Calculated properties

An isolated sheet of Nb₃S₅Se was studied in GGA-PBEsol (remark: doubtful), where its work function equals 5.96 eV.
Within AM05, NaSn₃ (space group Pm3̄m, #221) is found to have a shear modulus (Hill average) of 11.90 GPa, a Young's modulus (Hill average) of 32.44 GPa, an elastic constant C11 of 51.64 GPa, an elastic constant C12 of 33.14 GPa, an elastic constant C44 of 14.10 GPa and a Poisson's ratio (Hill average) of 0.362.
Mn₄GaAlC₂ (space group P6̄m2, #187) was studied in MACE-MPA-0 (machine-learned potential) (remark: without LO-TO splitting), where its top optical phonon equals 488 cm-1.
L10 PtZn ((001)-plane biaxial strain: -1%) was studied in GGA-PBE, where its lattice constant a equals 2.848 Å, its lattice constant c equals 3.585 Å, its density equals 14.87 g/cm³, its mean distance to the nearest neighbour equals 2.696 Å, its shortest distance from Pt to its first shell of neighbours equals 2.696 Å and its longest distance from Pt to its first shell of neighbours equals 2.848 Å. Experimentally, unstrained PtZn (P4/mmm) has a = 2.864, c = 3.51 Å (diffraction).